How well do first-principles methods describe Ba2Cd(HPO4)2(H2PO4)2 (P21/c)?

### Volume
| source | value | notes |
|---|---|---|
| r²SCAN | 11.59 Å³/atom | calculated |
| expt. | 11.49 Å³/atom | diffraction |